compound & space group & system & method & result & expt. \\
\hline
Li2MgNb2O7 & I4/mmm & - & PBEsol & calculated smallest direct gap 2.048 eV & - \\
cristobalite-type GeO2 & P41212 & - & PBE & volume 15.7 Å³ per atom & GeO2 (P42/mnm): volume = 9.21 Å³/atom (diffraction) \\
Zn2PBr & P-6m2 & - & LDA & elastic constant C44 24.72 GPa & - \\
Li7TaO6 & R3 & (0001) in-plane biaxial strain of +0.5% & MACE-MPA-0 (machine-learned potential) & energy relative to the unstrained cell 0.264 meV/atom; mean in-plane stress, positive in tension 0.875 GPa & - \\
Ru3RhAl4 & P4/mmm & P4/mmm-ordered, unlike-pair fraction 50% & rVV10 & volume 13.7 Å³ per atom & - \\
CoZn13 & C2/m & - & PBEsol & density of states within about 0.4 eV of the Fermi level 0.238 states/eV per atom & - \\
SrNiSe2O6 & C2/c & - & r2SCAN & largest spin moment on one atom 1.650 μB & - \\
Ag3Cu3Al2 & R-3m & - & EAM (force field) & volume 15.4 Å³ per atom & - \\
Cd2Sn2S3Se & Cm & pressurized to 2 GPa & MACE-MPA-0 (machine-learned potential) & volume 23.0 Å³ per atom & - \\
CuSbTe2 & P3m1 & - & PBEsol & density of states within about 0.2 eV of the Fermi level 0.449 states/eV per atom; mean Fermi velocity 4.163 10⁵ m/s & - \\
Li4CrNi3O8 & R-3m & - & PBE+U & volume 8.8 Å³ per atom & - \\
Sc3InYN5 & I4mm & - & PBEsol & volume 12.2 Å³ per atom & - \\